First-principles data

We ran r²SCAN on Li7Ag32InF40 (P-4) and found that its heat of formation is -1.54 eV/atom.
We ran r2SCAN+U on gamma-ferric oxyhydroxide (Cmc21, #36) and found that its heat of formation is -1.46 eV/atom. Experiment gives it a formation enthalpy of -549.6 kJ/mol (at 298 K, by acid-solution calorimetry).
We ran r²SCAN on Na15CuSi16O16N16 (P1, #1) and found that its heat of formation is -1.87 eV/atom.
We ran HSE06 on Sr3SiO (P63/m) (no spin) and found that its heat of formation is -1.31 eV/atom.
When TaRe (Pm-3m, #221) is calculated with r²SCAN, the heat of formation is -0.51 eV/atom.
When Re3TcC2 (Pmn21) is calculated with PBEsol, the heat of formation is -0.12 eV/atom.
When Sc2TeO6 (scandium tellurate) (P321, #150) is calculated with r2SCAN+rVV10, the heat of formation is -2.76 eV/atom.
When Zr2FeAl3 (P63/mmc, #194) is calculated with r²SCAN, the heat of formation is -0.51 eV/atom.